Computed values

1. rhombohedral perovskite LaAlO3, [0001]–[11-20] shear strain: +4.5%: r2SCAN strong-absorption edge at α = 10 × 10⁴ cm⁻¹ 5.376 eV, optical reflectivity at a wavelength of 589 nm 12.79 %, index of refraction at 589 nm 2.113, k at 589 nm 0.000, index of refraction at 193 nm 2.459, k at 193 nm 0.885 [expt.: unstrained LaAlO3 (R-3c): refractive index 2 (at 1240 nm, spectroscopic ellipsometry)]
2. H3Se2 (P1), at 3 GPa: LDA atomic volume 13 Å^3/atom
3. Mg5HgS4Se2 (P3m1), -3% (11-20) biaxial strain: PBEsol CBM effective mass 0.20 m_0
4. CaInVF6 (P312): HSE06 lattice constant a 5.741 angstrom, c lattice constant 5.783 angstrom, density ρ 3.217 g/cm³, mean nearest-neighbour (NN) spacing 2.084 angstrom, shortest V–neighbor distance in the first coordination shell 1.953 angstrom, longest center-to-vertex distance in the V coordination polyhedron 1.953 angstrom
5. ordered In0.1Ga0.1Al0.8As0.4P0.6 (Pm): GLLB-SC m_h* (harmonic average over directions) 0.333 m_0
6. CuPbOS (P4/nmm): LDA (remark: doubtful: the average over energy may be far from the value at the Fermi level itself, and can even change the other way) density of states within about 0.2 eV of the Fermi energy 0.457 states/eV per atom
7. CsRbMnCl4Br2 (I-4m2): r2SCAN enthalpy of formation -1.7 eV per atom
8. MnFeRhGe (F-43m), -2.4% (111) biaxial strain: PBEsol atomic volume 12 Å^3/atom
9. SrMg2Li6 (Immm): r2SCAN atomic volume 26 Å^3/atom
10. CoNi5 (P4/mmm), +1.5% (001) biaxial strain: r2SCAN-L density of states within about 0.2 eV of the Fermi energy 1.251 states/eV per atom, spin polarization near the Fermi level -76.10 %, maximum local spin moment 1.748 Bohr magnetons
11. hcp Cu (P6_3/mmc), +3% (0001) biaxial strain: SCAN density of states within about 0.2 eV of the Fermi energy 0.309 states/eV per atom, mean carrier speed at the Fermi energy 9.970 10⁵ m/s
12. Nb2Pd3Pt3 (Pmmm): HSE06 enthalpy of formation -0.7 eV per atom
13. Mn2Nb2Cr3Ru (Pmmm): PBEsol (remark: doubtful) B_0 191 GPa
14. SrMg2NiF8 (P2/m), parallel spin alignment: r2SCAN atomic volume 13 Å^3/atom
15. PuSi (Pm-3m): LDA total magnetic moment per atom 2.6 μB per atom [expt.: PuSi (Pnma): saturation moment per atom 0.165 μB (saturation magnetisation)]
16. TiGaCl6 (R-3): LDA (remark: doubtful: it includes the strain energy of another functional's geometry) enthalpy of formation -1.5 eV per atom
17. ordered Sc0.25In0.25Al0.5N (P3m1), uniaxial [0001] strain of -3%: PBE0 calculated bandgap energy 3.8 eV
18. MgLaNi2Ga2 (P-3m1): vdW-DF-C09 density of states within about 0.2 eV of the Fermi energy 0.614 states/eV per atom
19. ordered Hf0.25Ti0.75Ge (Pmmm): LDA (remark: doubtful: it includes the strain energy of another functional's geometry) enthalpy of formation -0.5 eV per atom
20. GdCoPbSi2 (Ama2): HISS calculated bandgap energy 0.0 eV
21. TiW4 (I4/m): PET-MAD-S 1.6 (machine-learned potential) B_0 209 GPa
22. CoFe (C2/m): mBEEF density of states within about 0.2 eV of the Fermi energy 0.984 states/eV per atom, mean carrier speed at the Fermi energy 2.674 10⁵ m/s, spin polarization near the Fermi level -73.64 %, maximum local spin moment 2.623 Bohr magnetons [expt.: Fe0.5Co0.5 (alloy): ordered moment 2.9 μB (for Fe, neutron diffraction)]
23. Pu2O2Te (P-3m1): PBEsol (remark: without LO-TO splitting) ω_max(Γ) 389 cm⁻¹
24. PdGeS3 (C2/m): r2SCAN+rVV10 median optical transition energy E_med 4.676 eV
25. CdAl2O4 (P2_1/m): r2SCAN atomic volume 10 Å^3/atom
26. Be2Zn5S7 (R3m), +1% (0001) biaxial strain: PBEsol+D4 atomic volume 18 Å^3/atom
27. In2CS (I-42d), +3% uniaxial strain along [110]: MACE-MPA-0 (machine-learned potential) strain energy per atom 3.605 meV atom⁻¹, σ (uniaxial, tension positive) 1.805 GPa
28. Ca2Co2Cu (Immm): PBEsol longitudinal acoustic velocity (polycrystalline average) 4.936 km/s, polycrystalline shear wave velocity 2.757 km/s, Debye temperature from elastic wave velocities 350.5 K
29. ordered Hf0.5Ti2.5C2 (P3m1), pressurized to 4 GPa: r2SCAN lattice constant a 3.078 angstrom, c lattice constant 15.16 angstrom, density ρ 6.218 g/cm³, mean nearest-neighbour (NN) spacing 2.105 angstrom, shortest Ti–neighbor distance in the first coordination shell 2.058 angstrom, longest center-to-vertex distance in the Ti coordination polyhedron 2.203 angstrom
30. ScBiO4 (Cmmm): LDA m_h* (harmonic average over directions) 1.545 m_0, G_Hill 76.30 GPa, Young's modulus (Voigt–Reuss–Hill average) 199.7 GPa, ν_VRH 0.309, longitudinal acoustic velocity (polycrystalline average) 6.257 km/s
31. Li2ZnSiS4 (I-4): PBEsol enthalpy of formation -1.0 eV per atom
32. GaAuTe2 (R-3m), with the lattice vectors of ScAuTe2: MS0 density of states within about 0.2 eV of the Fermi energy 0.551 states/eV per atom, mean carrier speed at the Fermi energy 8.248 10⁵ m/s